Computed values

## Ga<sub>2</sub>In<sub>2</sub>SSe<sub>3</sub> [Pm]
PET-MAD-S 1.6+D3(BJ) (machine-learned potential) results
V/N: 26.0 A^3/atom

## Co<sub>4</sub>AgTi [F-43m]
r²SCAN results
remark: doubtful
V/N: 12.7 A^3/atom

## SnGe<sub>2</sub>Si<sub>2</sub>C [P1]
HSE06 results
V/N: 19.1 A^3/atom

## InBSb<sub>2</sub> [R3m]
r²SCAN+SOC results
V/N: 25.1 A^3/atom

## Sc<sub>2</sub>MgGeO<sub>6</sub> [P-3m1], (0001) plane strained biaxially by -0.8%
LDA+SOC results
V/N: 11.2 A^3/atom

## CuLaSi [P6<sub>3</sub>/mmc]
HSE06 results
V/N: 21.6 A^3/atom
experiment: volume 21.41 Å³/atom (diffraction)

## SnAgAu<sub>2</sub> [I-4m2]
TM results
V/N: 18.3 A^3/atom

## ZnRhIrTa [I-4m2], +0.75% uniaxial strain parallel to [001]
LAK results
V/N: 15.2 A^3/atom

## Sn<sub>2</sub>ZrS<sub>3</sub>Se<sub>3</sub> [R3]
HSE06+D3(BJ) results
V/N: 23.4 A^3/atom

## Nb<sub>2</sub>LiNaO<sub>4</sub> [P-3m1], 1/1 superlattice
r²SCAN results
V/N: 10.2 A^3/atom

## Al<sub>3</sub>Cu<sub>2</sub>Sc [P6/mmm]
HSE03 results
V/N: 15.8 A^3/atom

## AlLiK<sub>2</sub>H<sub>6</sub> [Fm-3m], (001) plane strained biaxially by +1.6%
PBEsol results
V/N: 11.7 A^3/atom